1. hcp lanthanum, (10-10) in-plane biaxial strain of -0.75%: PBEsol+SOC (remark: doubtful) mean Fermi velocity 2.868 10⁵ m/s
2. tetragonal SrMoS4 (space group I41/a): PBEsol energy of formation -0.93 eV per atom
3. K4H3I (space group Pm-3m): PBEsol density 1.869 g/cm³, mean distance to the nearest neighbour 3.168 Å, lattice constant a 6.336 Å, mean distance from I to its 6 nearest neighbours 3.168 Å, mean distance from H to its 6 nearest neighbours 3.168 Å
4. tetragonal PdO (space group P42/mmc): PBEsol bulk modulus 184 GPa
5. wurtzite boron nitride, (10-10) in-plane biaxial strain of -2.4%: non-SCC DFTB (tight binding) volume 6.1 Å³ per atom [measured: unstrained BN (F-43m): volume = 5.91 Å³/atom (diffraction)]
6. rock-salt lanthanum monotelluride: PBEsol+SOC volume 32.6 Å³ per atom [measured: volume = 32.91 Å³/atom (diffraction)]
7. antifluorite beryllium carbide, +1.6% [111] uniaxial strain, lateral dimensions fixed: PBEsol energy relative to the unstrained cell 2.055 meV/atom, uniaxial stress, positive in tension 7.306 GPa
8. rhombohedral NaNCO (space group R3m), (0001) in-plane biaxial strain of -0.75%: PBE0@PBE calculated smallest direct gap 6.905 eV
9. rhombohedral AlGaN2 (space group R-3m): optB86b-vdW (remark: doubtful) hole mass (harmonic mean over directions) 0.885 m_e
10. B2 MgSc (space group Pm-3m): PBEsol volume 22.6 Å³ per atom
11. tetragonal InBN2 (space group P-4m2): PBEsol lattice constant a 2.919 Å, lattice constant c 4.653 Å, density 6.436 g/cm³, mean distance to the nearest neighbour 1.776 Å, shortest distance from In to its first shell of neighbours 2.112 Å, longest distance from In to its first shell of neighbours 2.112 Å
12. tetragonal LaRu2Si2 (space group I4/mmm): r2SCAN resistivity times mean free path, ρλ (along c) 10.29 10⁻¹⁶ Ω m²
13. rhombohedral Zr2TiB6 (space group R-3m): PBE volume 9.8 Å³ per atom
14. trigonal BaMg2Sb2 (space group P-3m1): AM05 calculated smallest direct gap 1.580 eV
15. wurtzite aluminum nitride (space group P63mc), pressurized to 8 GPa: PET-OMat-S (machine-learned potential) (remark: without LO-TO splitting) top optical phonon 736 cm⁻¹ [measured: AlN (F-43m): highest zone-centre phonon = 646 cm⁻¹ (film, infrared spectroscopic ellipsometry)]
16. trigonal MgZnSSe (space group P3m1): MS2 calculated band gap 2.22 eV
17. calcite (calcium carbonate), +3% [0001] uniaxial strain, lateral dimensions fixed: r2SCAN hole mass (harmonic mean over directions) 2.694 m_e
18. B1 rubidium fluoride: PBEsol+D3 calculated band gap 5.72 eV [measured: optical gap = 9.5 eV (lowest absorption peak)]
19. orthorhombic SrPd2As2 (space group Fmmm): RPBE density of states within about 0.4 eV of the Fermi level 0.409 states/eV per atom
20. rock-salt scandium antimonide: PBE volume 25.4 Å³ per atom [measured: volume = 25.05 Å³/atom (diffraction)]
21. hexagonal Cu3Sn (space group P63/mmc), in the unit cell of Ni3Sn: PBEsol mean distance to the nearest neighbour 2.521 Å, mean distance from the Cu site to its 12 nearest neighbours 2.593 Å
22. cubic NiCu2In (space group F-43m): LDA density of states within about 0.2 eV of the Fermi level 0.412 states/eV per atom, mean Fermi velocity 8.349 10⁵ m/s
23. rhombohedral antimony (space group R-3m), (10-10) in-plane biaxial strain of +1%: r2SCAN resistivity times mean free path, ρλ (mean over directions) 127.4 10⁻¹⁶ Ω m², energy relative to the unstrained cell 1.183 meV/atom, mean in-plane stress, positive in tension 0.559 GPa
24. cubic sodium (space group Im-3m), (110) in-plane biaxial strain of +1%: vdW-DF2 density of states within about 0.2 eV of the Fermi level 0.424 states/eV per atom, mean Fermi velocity 11.50 10⁵ m/s, Drude plasma energy (mean over directions) 6.248 eV, resistivity times mean free path, ρλ (mean over directions) 13.86 10⁻¹⁶ Ω m², energy relative to the unstrained cell 0.179 meV/atom, mean in-plane stress, positive in tension 0.115 GPa [measured: unstrained Na (bcc, Im-3m): plasma energy = 5.71 eV (optical)]